| Compound | Symmetry | System | experiment | Method | E_form [eV atom⁻¹] |
|---|---|---|---|---|---|
| InTe4Y5 | Immm, no. 71 | - | - | r2SCAN+rVV10 | -1.4 |
| B2Co2Pu | I4/mmm, no. 139 | - | - | r2SCAN | -0.4 |
| cubic PbTiO3 | Pm-3m | - | PbTiO3 (P4mm): formation enthalpy = -1191 kJ/mol (single crystal, 298 K, Knudsen effusion mass spectrometry with DSC heat capacities) | r2SCAN+rVV10 | -2.6 |
| ordered Cd0.5Zn0.5Te0.25Se0.75 | C2, no. 5 | - | - | r2SCAN | -0.7 |
| Ag2SnTe3 | Imm2 | - | - | r2SCAN+rVV10 | -0.1 |
| IrPt | R-3m, no. 166 | - | - | r2SCAN+D4 | 0.0 |
| sodium orthotitanate | P-1, no. 2 | - | - | r2SCAN | -2.3 |
| Ag2HgSiTe4 | I-42m, no. 121 | - | - | HSE06+D3 | -0.1 |
| Hf3N2Sn | P63/mmc, no. 194 | - | - | r2SCAN | -1.4 |
| CLaRu2Si | Cmcm, no. 63 | without spin polarization | - | r2SCAN | -0.6 |
| GdO2Sc | R-3m, no. 166 | - | - | r2SCAN | -3.1 |
| Cd15Hg8NbS8Se16 | P1, no. 1 | - | - | r2SCAN+rVV10 | -0.5 |
| C3Zr4 | C2/m, no. 12 | - | - | r2SCAN | -0.8 |
| Cu4InY | F-43m, no. 216 | - | - | r2SCAN | -0.3 |
| S2SeY4 | R-3m, no. 166 | - | - | r2SCAN | -1.9 |
| Ga2MgN4Sn | Pc, no. 7 | - | - | r2SCANh | -0.6 |